PBEsol gives As substituting for P in CaCd2P2 [P-3m1] (1 in 12) a substitution energy of 0.05 eV.
r²SCAN predicts that the YCo₂Ge₂(100) surface [I4/mmm, tetragonal] (7.8 Å thick film) has a work function of 4.26 eV.
HSE03 gives Ta(W) in ordered W₀.₅Mo₀.₅O₃ [P4cc, tetragonal] (on 1 of 4 sublattice sites) a theoretical widest gap near the Fermi level of 0.614 eV and a theoretical gap between filled and empty levels of 0.000 eV.
MACE-MPA-0 (machine-learned potential) predicts that Sn(In) in InAl₂P₃ [Cm, monoclinic] (on 1 of 6 sublattice sites) has a substitution energy of 0.51 eV.
WC predicts that the (11-20) surface of TiNb3C2N2 [P-6m2] (6.1 Å film) has a density of states within about 0.2 eV of the Fermi level of 0.560 states/eV per atom.
PBE gives neutral Sn(Ge) (site 2 of 6) in ordered Sn₀.₂₅Ge₀.₇₅ [P3m1, trigonal] (32-atom simulation cell, Ge-rich chemical potentials) a formation energy of -0.17 eV.
PET-MAD-S 1.6 (machine-learned potential) gives ordered Ga₀.₅Al₀.₅Sb₀.₂₅As₀.₇₅ [Fmm2, orthorhombic] a volume of 24.3 Å³ per atom.
PET-OMat-S (machine-learned potential) predicts that PtAuGe₈ [C222, orthorhombic] has a shear modulus (Hill average) of 24.83 GPa, a Young's modulus (Hill average) of 66.90 GPa and a highest zone-centre vibration of the computed cell of 189.9 cm⁻¹.
HSE06@PBE predicts that the SrCdF₄(112̄0) surface [R3̄m, rhombohedral] (7.9 Å thick film) has an ionization energy of 8.37 eV.
PBEsol predicts that ordered Hf₀.₂₅Zr₀.₇₅GeSi [C222, orthorhombic] has a volume of 16.8 Å³ per atom.
PBEsol predicts that LaYH₆O₆ [P6̄, hexagonal] has a theoretical band gap of 3.70 eV.
PBE+D3(BJ) gives a sheet of InGaSSe [R3m] (2 layers) (remark: doubtful) an ionization energy of 6.18 eV.
vdW-DF predicts that the scheelite-type yttrium arsenate(001) surface (5.6 Å thick film) (remark: doubtful: it includes the strain energy of another functional's geometry) has a surface energy of 0.85 J/m².
PBE gives ordered InP₀.₅Sb₀.₅ [R3m, rhombohedral] a lattice constant a of 4.449 Å, a lattice constant c of 21.91 Å, a density of 5.070 g/cm³, a mean distance to the nearest neighbour of 2.659 Å and a shortest distance between two atoms of 2.581 Å.
PBEsol gives the (110) surface of Mo2Cr [I4/mmm] (6.5 Å film) (remark: doubtful) a theoretical band gap of 0.00 eV.
LDA predicts that the chalcopyrite magnesium silicon phosphide(110) surface (12.2 Å thick film) (remark: doubtful: it includes the strain energy of another functional's geometry) has a surface energy of 0.99 J/m².
PBE predicts that a neutral Ti-on-Nb antisite in Ti5Nb [P6/mmm] (36-atom cell) has a density of states within about 0.4 eV of the Fermi level of 1.334 states/eV per atom.
MACE-MPA-0+D3(BJ) (machine-learned potential) predicts that As(Se) in WSSe [P3̄m1, trigonal] (on 1 of 8 sublattice sites) has a substitution energy of 1.12 eV.
PBE predicts that neutral Va(Ge) (site 5 of 5) in SnGe₅ [P3m1, trigonal] (24-atom simulation cell, Ge-rich chemical potentials) has a formation energy of 1.36 eV.
PBE gives the PdAu(100) surface [P4/nmm, tetragonal] (7.2 Å thick film) a theoretical band gap of 0.00 eV.
PBEsol gives the (10-11) surface of hcp Cu [P63/mmc] (7.9 Å film) a density of states within about 0.2 eV of the Fermi level of 0.325 states/eV per atom.
PBE predicts that the (10-10) surface of wurtzite AlN [P63mc] (8.1 Å film) has an electron affinity of 3.12 eV. In experiments on AlN (P63mc), the electron affinity is 1.9 eV.
revTPSS gives a sheet of ordered W₀.₅Mo₀.₅Te₂ [Cm, monoclinic] (2L) (remark: doubtful) an ionization energy of 4.81 eV.
GFN1-xTB (tight binding) gives Sb substituting for S in 1T-TiS2 [P-3m1] (under +1.5% of biaxial strain in the (0001) plane, 1 in 18) (remark: doubtful: it relaxed to a cell whose proportions differ from the given one's by over 8%) a density of states within about 0.4 eV of the Fermi level of 0.767 states/eV per atom.
PBEsol gives the (100) surface of In2Al5 [C2/m] (4.5 Å film) (remark: doubtful) a density of states within about 0.2 eV of the Fermi level of 0.538 states/eV per atom.
PBE predicts that the thallium(111) surface [Im3̄m, cubic] (5.7 Å thick film) has a work function of 3.68 eV. In the lab, Tl (β, Im-3m) shows a work function of 3.78 eV (polycrystal, 533 K, photoemission).
SevenNet-l3i5 (machine-learned potential) predicts that La₂ScAlO₆ [R3̄, rhombohedral] has a formation energy of -3.40 eV per atom.
MACE-MPA-0+D3(BJ) (machine-learned potential) predicts that ordered ZnSnAs₀.₅P₁.₅ [C2, monoclinic] has a shear modulus (Hill average) of 31.85 GPa, a Young's modulus (Hill average) of 83.98 GPa, a highest zone-centre vibration of the computed cell of 335.7 cm⁻¹, an energy of mixing from ZnSnAs2 and ZnSnP2 in the I-42d structure of 1.977 meV/atom, a Poisson's ratio (Hill average) of 0.319 and a longitudinal speed of sound in a polycrystal of 4.993 km/s.
r²SCAN gives titanium disilicide [Immm, orthorhombic] a volume of 13.9 Å³ per atom. When TiSi2 (Fddd) is measured, the volume is 14.14 Å³/atom (diffraction).
r²SCAN gives the PtNiGe(100) surface [Pmmn, orthorhombic] (5.6 Å thick film) (remark: doubtful: it includes the strain energy of another functional's geometry) a surface energy of 1.29 J/m².
HSE06@PBE gives PtPdSe₄ [P2₁/c, monoclinic] a theoretical band gap of 0.86 eV.
r²SCAN predicts that the NbCo₆Ge₆(101̄1) surface [P6/mmm, hexagonal] (3.7 Å thick film) has a density of states within about 0.2 eV of the Fermi level of 0.735 states/eV per atom.